DFT results

PdNi5 (#164) / EAM (force field) / single-crystal elastic constant C44 47.51 GPa / VRH Poisson's ratio 0.318 / polycrystalline P-wave velocity 4.967 km/s / polycrystalline transverse sound velocity 2.568 km/s / θD from the mean sound velocity 376.4 K
FeCo (#187), uniaxial strain ∥ [0001]: +2% / PET-OMAD-S (machine-learned potential) / strain energy per atom 5.858 meV per atom / uniaxial stress (tension positive) 9.415 GPa
ilmenite lithium niobate / WC (remark: without LO-TO splitting) / highest phonon wavenumber at q = 0 (without LO–TO splitting) 769 cm-1; vs lab value: highest zone-centre phonon = 738 cm⁻¹ (powder, Raman scattering)
hcp iridium, (11-20) plane strained biaxially by -1.5% / WC (remark: doubtful) / average Fermi velocity 5.182 10⁵ m/s
Cd4SSe2Te (Cm) / TASK / CBM effective mass 0.15 m_0
Zr2CaBaO6 (#38) / HSE06@PBE / calculated direct band gap 5.638 eV
Pt2Hf2S7Se (#8) / PET-OMat-S (machine-learned potential) / volume 22 Å³ per atom
tungsten trisulfide (#140), at 3 GPa / GFN1-xTB (tight binding) / volume 21 Å³ per atom
Sn2SeTe (#166) / PET-OMat-S (machine-learned potential) / single-crystal elastic constant C44 36.11 GPa / VRH Poisson's ratio 0.313 / polycrystalline P-wave velocity 3.327 km/s / polycrystalline transverse sound velocity 1.736 km/s / θD from the mean sound velocity 185.7 K
YCaBaPO6 (#216) / MACE-MPA-0 (machine-learned potential) (remark: doubtful: the cell is unstable against strain in DFT) / single-crystal elastic constant C11 274.9 GPa / single-crystal elastic constant C12 88.88 GPa / single-crystal elastic constant C44 -26.19 GPa
Ni4SiV3 (Pm) / PBE / net spin moment 0.2 μB per atom
Ru5Ni3Ge4 (Pmm2) / PBEsol / formation enthalpy -0.1 eV atom⁻¹
In3PAsSb (#8), (001) plane strained biaxially by -2.4% / PBE / strain energy per atom 9.085 meV per atom / half-trace of the in-plane stress tensor (compression negative) -2.018 GPa
Al2YLaO6 (#123), (001) plane strained biaxially by +1.5% / PBE / εzz (z normal to the (001) plane) -0.990 %
MoSi2-type Au2Al / PET-OMat-S (machine-learned potential) / formation enthalpy -0.3 eV atom⁻¹; vs lab value: Au2Al (γ): formation enthalpy = -104.7 kJ/mol, or -0.3617 eV/atom
Er2MnB4 (Ibam) / PBE / formation enthalpy 0.0 eV atom⁻¹
w-BN (P63mc), +1.6% biaxial strain in the (10-10) plane / revPBE / strain energy per atom 9.502 meV per atom / half-trace of the in-plane stress tensor (compression negative) 15.23 GPa
FeRuBi2O6 (#146) / r2SCAN / net spin moment 0.5 μB per atom
MnCoPtNi (Pmmm) / PBEsol (remark: doubtful) / DOS within ~0.2 eV of EF 1.116 states/eV per atom / spin polarization P close to the Fermi level 32.90 %
GaBN2 (#115) / AM05 / calculated direct band gap 3.587 eV
TaHfO4 (#14) / PBE / shortest distance between tantalum and a neighbouring atom 2.040 Å
PbZnTi4C2 (#187), uniaxial strain ∥ [11-20]: -2% / PBE / mean lateral strain ε_lat 0.428 %
K2Zn6O7 (P42/mnm), -0.8% biaxial strain in the (001) plane / r2SCAN / CBM effective mass 0.27 m_0
Al8Cu3Ir (#21) / r2SCAN / formation enthalpy -0.3 eV atom⁻¹